Simulation summary

Calculations on N substituting for O (3-fold site) in Na2CrO4 [Cmcm] (12.5% N) with GGA-PBE yield a calculated maximum gap around the Fermi energy of 1.610 eV and a calculated highest occupied to lowest unoccupied eigenvalue gap of 0.220 eV.

Calculations on Al1 In5 P6 [#115] with r2SCAN0 yield a calculated maximum gap around the Fermi energy of 2.804 eV and a calculated highest occupied to lowest unoccupied eigenvalue gap of 2.804 eV.

With RPBE, we obtain for V_H^{×} (site 2 of 2) in H6 K1 La1 Zn1 [#156] (calculated in a cell of 54 atoms) a calculated maximum gap around the Fermi energy of 1.321 eV and a calculated highest occupied to lowest unoccupied eigenvalue gap of 0.000 eV.

With GGA-PBE, we obtain for Hf1 O5 W1 [#25] a calculated maximum gap around the Fermi energy of 0.214 eV and a calculated highest occupied to lowest unoccupied eigenvalue gap of 0.214 eV.

With GGA-PBEsol, we obtain for N substituting for O (next to 1 W) in WO3 [P-421m] (8.33% N) (remark: doubtful) a calculated maximum gap around the Fermi energy of 0.492 eV. Measurements on undoped WO3 (phase not stated) find a band gap of 2.8 eV (indirect, approximate).

Calculations on Al2 Ga1 N3 [#156] with r2SCAN+rVV10 yield a calculated maximum gap around the Fermi energy of 3.630 eV and a calculated highest occupied to lowest unoccupied eigenvalue gap of 3.630 eV. Experimentally, Al2 Ga1 N3 (alloy, P63mc) has a band gap of 4.87 eV (film, optical transmittance and reflectance).

With GGA-PBE, we obtain for a sheet of As2Sb2Se3Te3 a calculated maximum gap around the Fermi energy of 0.683 eV and a calculated highest occupied to lowest unoccupied eigenvalue gap of 0.683 eV.

With HSE06@PBE, we obtain for V_Se^{×} (site 1 of 4) in ordered W0.25Mo0.75Se2 [#187] (calculated in a cell of 36 atoms) a calculated maximum gap around the Fermi energy of 1.198 eV and a calculated highest occupied to lowest unoccupied eigenvalue gap of 1.198 eV.

Calculations on P substituting for Se in Zn2SSe [R3m] (1 in 7) with revPBE+U yield a calculated maximum gap around the Fermi energy of 1.679 eV and a calculated highest occupied to lowest unoccupied eigenvalue gap of 0.000 eV.

With HSE06@PBE, we obtain for Hf_Sn^{×} (site 2 of 2) in Hf1 O4 Sn1 [#8] (calculated in a cell of 36 atoms) a calculated maximum gap around the Fermi energy of 4.666 eV and a calculated highest occupied to lowest unoccupied eigenvalue gap of 4.666 eV.

With PBE+D3(BJ), we obtain for S1 Se1 Sn1 [#164] a calculated maximum gap around the Fermi energy of 0.804 eV and a calculated highest occupied to lowest unoccupied eigenvalue gap of 0.804 eV. When S1 Se1 Sn1 (alloy, P-3m1) is measured, the band gap is 1.59 eV (nanostructure, diffuse reflectance).

Calculations on C2 Hf1 Si1 [#160] with HSE06@PBE yield a calculated maximum gap around the Fermi energy of 2.096 eV and a calculated highest occupied to lowest unoccupied eigenvalue gap of 2.096 eV.

With mBJ, we obtain for Li substituting for Sn in PbSnSSe [R3m] (14.3% Li) a calculated maximum gap around the Fermi energy of 0.691 eV and a calculated highest occupied to lowest unoccupied eigenvalue gap of 0.000 eV.

Calculations on a neutral Te vacancy (site 2 of 5) in BiSb3SeTe5 [Cm] (30-atom cell) with HSEsol yield a calculated maximum gap around the Fermi energy of 0.296 eV.

Calculations on strontium zirconium oxide [#74] with HSE06@PBE yield a calculated maximum gap around the Fermi energy of 5.439 eV and a calculated highest occupied to lowest unoccupied eigenvalue gap of 5.439 eV.

With HSE06@PBE, we obtain for chalcopyrite MgSiAs2 [I-42d] a calculated maximum gap around the Fermi energy of 1.791 eV and a calculated highest occupied to lowest unoccupied eigenvalue gap of 1.791 eV. Experiment gives it a band gap of 1.83 eV.

With GGA-PBEsol, we obtain for C substituting for N (site 7 of 8) in GeSi5N8 [Pm] (6.25% C) a calculated maximum gap around the Fermi energy of 2.918 eV and a calculated highest occupied to lowest unoccupied eigenvalue gap of 0.489 eV.

With r2SCAN+D3(BJ), we obtain for Sb_W in ordered W0.5Mo0.5S2 [#187] (1/4 substitution) a calculated maximum gap around the Fermi energy of 0.430 eV and a calculated highest occupied to lowest unoccupied eigenvalue gap of 0.000 eV. As measured, undoped W0.5Mo0.5S2 (alloy, P63/mmc) has a band gap of 1.4 eV (photoluminescence at ambient conditions).

Calculations on F_O (next to 1 Nb and 1 Ta) in Nb1 O5 Ta1 [#11] (1/20 substitution) with GGA-PBE yield a calculated maximum gap around the Fermi energy of 1.819 eV and a calculated highest occupied to lowest unoccupied eigenvalue gap of 0.000 eV.

With PBE+D4, we obtain for V_Ga^{×} (site 4 of 7) in ordered In0.125Ga0.875Se [#1] (calculated in a cell of 32 atoms) a calculated maximum gap around the Fermi energy of 0.672 eV and a calculated highest occupied to lowest unoccupied eigenvalue gap of 0.000 eV.

With HSE, we obtain for 15R-ZnS [R3m] a calculated maximum gap around the Fermi energy of 3.521 eV and a calculated highest occupied to lowest unoccupied eigenvalue gap of 3.521 eV. In experiments on ZnS (zincblende, F-43m), the band gap is 3.54 eV (300 K, direct).

With HSEsol, we obtain for V_Sc^{×} in Al2 N3 Sc1 [#156] (calculated in a cell of 24 atoms) a calculated maximum gap around the Fermi energy of 1.247 eV, a calculated highest occupied to lowest unoccupied eigenvalue gap of 0.900 eV, a M_tot per cell of 1 Bohr magnetons and a largest local spin magnetic moment μ_spin of 0.552 Bohr magnetons.

Calculations on MgH4As2O8 [P-1] with HSE06@PBE yield a calculated maximum gap around the Fermi energy of 5.405 eV and a calculated highest occupied to lowest unoccupied eigenvalue gap of 5.405 eV.

Calculations on Cl substituting for O (next to 2 Pb) in Ruddlesden-Popper Ba2PbO4 [I4/mmm] (25% Cl) with WC yield a calculated maximum gap around the Fermi energy of 0.502 eV and a calculated highest occupied to lowest unoccupied eigenvalue gap of 0.000 eV. In the lab, undoped Ba2PbO4 (tetragonal, I4/mmm) shows a band gap of 1.7 eV (powder).